Calculations on CdO₃Sn (Pnma) with GGA-PBEsol yield a length of lattice vector a of 5.587 Å, a unit-cell edge length b of 7.903 Å, a lattice constant c of 5.469 Å, a mass per unit volume of 7.677 g/cm³ and a mean distance to the closest neighbouring atom of 2.102 Å. As measured, it has a = 5.575, b = 7.871, c = 5.459 Å (powder, on the paper's own axes) and a density of 7.615 g/cm³ (perovskite type, X-ray cell volume).